DFT results

formula	space group	measured	functional	volume [Å³ per atom]
orthorhombic AgBiCa	Cmc2_1, no. 36	-	MACE-MPA-0 (machine-learned potential)	27
monoclinic CoFe6Ge	C2/m, no. 12	-	r²SCAN	12
monoclinic AlBGaInP4	Pm, no. 6	-	GGA-PBEsol	19
Hg3Zn3S4Te2	Cm	-	HSE	26
monoclinic Al4CuMo8Nb2Pt	Cm, no. 8	-	PET-OMAD-S (machine-learned potential)	15
orthorhombic O3PdSr	Cmcm, no. 63	-	MACE-MPA-0 (machine-learned potential)	13
tetragonal N2NbTa3Zr2	P4mm, no. 99	-	r²SCAN	15
cubic AlNiP	F-43m, no. 216	-	GGA-PBEsol	13
orthorhombic CuFe2Pd6	Fmmm, no. 69	-	r²SCAN	14
orthorhombic In2O5V	Cmcm, no. 63	In2O5V (Pnma): volume = 11.62 Å³/atom (diffraction)	GGA-PBEsol	13
tetragonal CuMoTi	P4/nmm, no. 129	-	EAM (force field)	15
orthorhombic Co5Nb	Cmmm, no. 65	-	GGA-PBEsol	11